Calculations on substitutional Y on the Zr site (Y_Zr) in a sheet of ZrSnSe4 (1-in-4 replacement) with HSE06 yield a computed largest eigenvalue gap in the neighborhood of the Fermi level of 1.179 eV and a computed occupied-unoccupied gap of 0.000 eV. Calculations on orthorhombic perovskite barium titanate with LC-ωPBE yield a computed largest eigenvalue gap in the neighborhood of the Fermi level of 9.351 eV and a computed occupied-unoccupied gap of 9.351 eV. When BaTiO3 (P4mm) is measured, the band gap is 3.3 eV (n-type). With TM, we obtain for substitutional Fe on the Si site (Fe_Si) in thortveitite-type yttrium disilicate (1-in-6 replacement) (remark: doubtful) a computed largest eigenvalue gap in the neighborhood of the Fermi level of 1.053 eV. Calculations on orthorhombic Ca2GeP2 (Cmc21) with PBE0-1/3+SOC yield a computed largest eigenvalue gap in the neighborhood of the Fermi level of 1.609 eV and a computed occupied-unoccupied gap of 1.609 eV. Calculations on a 2D sheet of Hf2TiSe6 with HSE12s yield a computed largest eigenvalue gap in the neighborhood of the Fermi level of 1.004 eV and a computed occupied-unoccupied gap of 1.004 eV. With GW (G₀W₀@HSE06), we obtain for a neutral O vacancy in LaYCu2O2Te2 (P4mm) (32-atom cell) a computed largest eigenvalue gap in the neighborhood of the Fermi level of 1.412 eV and a computed occupied-unoccupied gap of 1.412 eV. Calculations on a neutral Si vacancy in MgZnSiO4 (Pmc21) (28-atom cell) with GGA-PBEsol (remark: doubtful: the cell isn't fully relaxed) yield a computed largest eigenvalue gap in the neighborhood of the Fermi level of 2.993 eV and a computed occupied-unoccupied gap of 0.000 eV. With HSE06, we obtain for substitutional La on the Nb site (La_Nb) in zeta-niobium pentoxide (1-in-8 replacement) a computed largest eigenvalue gap in the neighborhood of the Fermi level of 2.520 eV, a computed occupied-unoccupied gap of 2.520 eV, a total spin magnetic moment of the cell of 2 μB and a maximum local spin moment of 1.107 μB. Experimentally, undoped Nb2O5 (phase not stated) has a band gap of 3.48 eV. With r²SCAN, we obtain for substitutional Pb on the Sn site (Pb_Sn) in triclinic SnGe2Si2 (P-1) (1-in-6 replacement) a computed largest eigenvalue gap in the neighborhood of the Fermi level of 0.318 eV and a computed occupied-unoccupied gap of 0.318 eV. Calculations on substitutional Si on the S site (Si_S) in tetradymite Bi2Te2S (14.3% Si substitution) with r2SCAN+D3(BJ) yield a computed largest eigenvalue gap in the neighborhood of the Fermi level of 0.596 eV and a computed occupied-unoccupied gap of 0.000 eV. Experimentally, undoped Bi2Te2S (R-3m) has a band gap of 0.22 eV (polycrystal, from the Seebeck coefficient against temperature). With HSE06, we obtain for Si substituting for Ga in a sheet of InGaSSe (1 in 9) a computed largest eigenvalue gap in the neighborhood of the Fermi level of 1.802 eV, a total spin magnetic moment of the cell of 1 μB and a maximum local spin moment of 0.055 μB. With r2SCAN+D4, we obtain for a neutral As self-interstitial (As_i) in trigonal BaSbAsO6 (P312) (simulation box of 27 atoms) a computed largest eigenvalue gap in the neighborhood of the Fermi level of 2.718 eV and a computed occupied-unoccupied gap of 0.000 eV. With HSE06, we obtain for substitutional Co on the Cu site (Co_Cu) in 3R β-CuCNS (R3m) (25% Co substitution) a computed largest eigenvalue gap in the neighborhood of the Fermi level of 2.873 eV, a computed occupied-unoccupied gap of 2.873 eV, a total spin magnetic moment of the cell of 2 μB and a maximum local spin moment of 1.847 μB. Experimentally, undoped CuCNS (beta, hexagonal (rhombohedral), R3m) has a band gap of 3.6 eV (powder, UV-visible absorption). Calculations on cubic lithium bromide (F-43m) with B1WC yield a computed largest eigenvalue gap in the neighborhood of the Fermi level of 6.122 eV and a computed occupied-unoccupied gap of 6.122 eV. Experiment gives LiBr (NaCl structure, Fm-3m) a band gap of 7.6 eV. With LDA, we obtain for a neutral Te antisite on the Se site (Te_Se) (site 3 of 3) in a sheet of Pt2Se3Te (simulation box of 24 atoms) a computed largest eigenvalue gap in the neighborhood of the Fermi level of 0.322 eV and a computed occupied-unoccupied gap of 0.322 eV. With r²SCAN, we obtain for Sb substituting for Mg in MgCu2SiS4 (Pmn21) (1 in 4) a computed largest eigenvalue gap in the neighborhood of the Fermi level of 0.717 eV and a computed occupied-unoccupied gap of 0.717 eV. As measured, undoped MgCu2SiS4 (Pmn21) has an optical gap of 3.2 eV (at an unstated temperature, by diffuse reflectance). With DD-r2SCANH, we obtain for a neutral vacant Gd site (Va_Gd) in rhombohedral KGdS2 (R-3m) (simulation box of 28 atoms) (remark: doubtful: the k-mesh, or the interpolation on it, may be too coarse) a computed largest eigenvalue gap in the neighborhood of the Fermi level of 2.792 eV and a computed occupied-unoccupied gap of 0.540 eV. In the lab, KGdS2 (R-3m) shows a band gap of 3.76 eV (doped, band edge in photoluminescence excitation). Calculations on trigonal BaSrAg2Sb2 (P-3m1) with HSE06 yield a computed largest eigenvalue gap in the neighborhood of the Fermi level of 0.495 eV and a computed occupied-unoccupied gap of 0.495 eV. Calculations on substitutional N on the O site (N_O) (2-fold site) in rhombohedral BaFe2B2O7 (R32) (1-in-28 replacement) with mBEEF (remark: not the ground state) yield a computed largest eigenvalue gap in the neighborhood of the Fermi level of 1.224 eV and a computed occupied-unoccupied gap of 0.000 eV. Calculations on Zr substituting for Ni in Ni2GeO4 (Fd-3m) (1 in 8) with PBE0 (remark: doubtful: the moment doesn't fit the electron count, so bands are partly filled on this k-mesh) yield a computed largest eigenvalue gap in the neighborhood of the Fermi level of 3.112 eV, a computed occupied-unoccupied gap of 0.000 eV, a total spin magnetic moment of the cell of 12.5 μB and a maximum local spin moment of 1.734 μB. Calculations on Sb substituting for P in FrNa2P (Pmmn) (1 in 8) with HISS yield a computed largest eigenvalue gap in the neighborhood of the Fermi level of 0.867 eV and a computed occupied-unoccupied gap of 0.867 eV. Calculations on monoclinic YZnGeN3 (Cc) with HSE06 yield a computed largest eigenvalue gap in the neighborhood of the Fermi level of 3.586 eV and a computed occupied-unoccupied gap of 3.586 eV. Calculations on Ag substituting for Zn in wurtzite ZnTe (P63mc) (1 in 18) with LDA yield a computed largest eigenvalue gap in the neighborhood of the Fermi level of 1.277 eV and a computed occupied-unoccupied gap of 0.000 eV. Experimentally, ZnTe (P63mc) has a band gap of 2.3 eV (nanostructure, micro-photoluminescence of single nanowires at room temperature). With DD-PBE0, we obtain for a neutral Al antisite on the P site (Al_P) (site 3 of 8) in trigonal GaAl7P8 (P3m1) (simulation box of 48 atoms) (remark: doubtful: the moment doesn't fit the electron count, so bands are partly filled on this k-mesh) a computed largest eigenvalue gap in the neighborhood of the Fermi level of 0.603 eV, a computed occupied-unoccupied gap of 0.000 eV, a total spin magnetic moment of the cell of 1 μB and a maximum local spin moment of 0.124 μB. With HSE06, we obtain for a neutral Ta antisite on the Te site (Ta_Te) (next to 3 Cu and 1 Ta) in tetragonal Cu6TaVTe8 (P-4m2) (simulation box of 32 atoms) a computed largest eigenvalue gap in the neighborhood of the Fermi level of 0.852 eV, a computed occupied-unoccupied gap of 0.852 eV, a total spin magnetic moment of the cell of 1 μB and a maximum local spin moment of 0.600 μB. Calculations on substitutional Ta on the Hf site (Ta_Hf) (site 2 of 2) in trigonal Hf4ZrS10 (P-3m1) (1-in-12 replacement) with r2SCAN+D3(BJ) (remark: doubtful: the moment doesn't fit the electron count, so bands are partly filled on this k-mesh) yield a computed largest eigenvalue gap in the neighborhood of the Fermi level of 0.900 eV and a computed occupied-unoccupied gap of 0.000 eV. Calculations on N substituting for O in BaH4O2Br2 (C2/c) (1 in 16) with DSH yield a computed largest eigenvalue gap in the neighborhood of the Fermi level of 5.358 eV, a computed occupied-unoccupied gap of 5.358 eV and a total spin magnetic moment of the cell of 1 μB. With r2SCAN+D3(BJ), we obtain for Ca3V2O8 (C2/m) a computed largest eigenvalue gap in the neighborhood of the Fermi level of 3.928 eV and a computed occupied-unoccupied gap of 3.928 eV. In experiments on Ca3V2O8 (R3c), the optical gap is 3.5 eV (fundamental absorption boundary, optical absorption). Calculations on stannite Cu2HgSiTe4 (I-42m) with HSE06 yield a computed largest eigenvalue gap in the neighborhood of the Fermi level of 0.902 eV and a computed occupied-unoccupied gap of 0.902 eV. Calculations on substitutional Al on the In site (Al_In) (4-fold site) in tetragonal indium monotelluride (I4/mcm) (1-in-16 replacement) with PBE0 (remark: doubtful) yield a computed largest eigenvalue gap in the neighborhood of the Fermi level of 0.939 eV and a computed occupied-unoccupied gap of 0.939 eV. As measured, undoped InTe (tetragonal TlSe-type, I4/mcm) has a band gap of 0.4 eV (77 K, scanning tunnelling spectroscopy). With HSE06+SOC, we obtain for rhombohedral magnesium cyanamide (R-3m) a computed largest eigenvalue gap in the neighborhood of the Fermi level of 5.055 eV and a computed occupied-unoccupied gap of 5.055 eV. Calculations on substitutional Ru on the Fe site (Ru_Fe) in cubic Be4FeSi (F-43m) (1-in-8 replacement) with DD-RSH-CAM yield a computed largest eigenvalue gap in the neighborhood of the Fermi level of 0.956 eV and a computed occupied-unoccupied gap of 0.956 eV.